Computed values

| crystal | symmetry | case | measured | method | result |
|---|---|---|---|---|---|
| CaHg3As6O18Br2 | P1 | - | - | r2SCAN meta-GGA | bulk modulus B 42 GPa |
| V$_{5}$Tc$_{5}$O$_{24}$ | P1 | - | - | HSE06 hybrid DFT | calculated band gap E$_{g}$ 1.13 eV |
| CuIn$_{2}$O$_{4}$ | Imma | - | CuIn2O4 (I4/mmm): volume 13.51 Å³/atom (diffraction) | r2SCAN+U | volume 12.7 Å³/atom |
| RbLi(NO3)2 | P2_12_12_1, no. 19 | start: r²SCAN | - | G₀W₀@r2SCAN | minimum over k of E$_{c}$(k) − E$_{v}$(k) in r2SCAN-based G0W0 8.14 eV; minimum direct gap minus fundamental gap from G0W0 on top of r2SCAN 0.00 eV |
| Fe$_{13}$Sn$_{3}$ | Pm$\bar{3}$m | (100)-oriented surface | - | r2SCAN meta-GGA | specific surface energy 1.58 J/m2 |
| BaW$_{2}$O$_{7}$ | P2$_{1}$/c | - | - | r2SCAN meta-GGA | density 6.97 g/cm3; energy relative to competing phases 49 meV per atom; E$_{coh}$ 6.39 eV/atom |
| AgF$_{3}$ | P6$_{1}$22 | (10$\bar{1}$0)-oriented surface | - | r2SCAN meta-GGA | specific surface energy 0.25 J/m2 |
| Zn2FeScO5 | Pbam | - | - | r2SCAN+U | density 4.98 g/cm3; energy relative to competing phases 15 meV per atom |
| TiPtCu | I4mm | - | - | r2SCAN meta-GGA | density 11.80 g/cm3; E$_{coh}$ 5.44 eV/atom; DOS at E$_{F}$ 0.484 per eV per atom |
| NiSn2O5 | P21/m | - | - | r2SCAN+U+rVV10 | density 6.55 g/cm3; energy relative to competing phases 110 meV per atom |
| TaOI$_{2}$Br | Cm | (10$\bar{1}$)-oriented surface | - | r2SCAN+rVV10 | specific surface energy 0.14 J/m2 |
| YCoC | P42/mmc | (001) surface | - | DFT (PBEsol) | specific surface energy 1.90 J/m2 |
| CuMoS$_{2}$ | P2/c | - | - | r2SCAN+rVV10 | density 5.96 g/cm3; energy relative to competing phases 271 meV per atom; E$_{coh}$ 4.54 eV/atom |
| ScZrNi$_{2}$Si$_{2}$ | P$\bar{6}$m2 | - | - | r2SCAN meta-GGA | density 5.63 g/cm3; E$_{coh}$ 5.57 eV/atom; DOS at E$_{F}$ 0.654 per eV per atom |
| Sr$_{2}$Fe$_{2}$O$_{5}$ | Pbcm | - | - | r2SCAN+U | net magnetic moment per magnetic atom with unconstrained spin directions 0.00 μ_B |
| SnSe$_{3}$ | P1 | - | - | r2SCAN+rVV10 | volume 26.5 Å³/atom |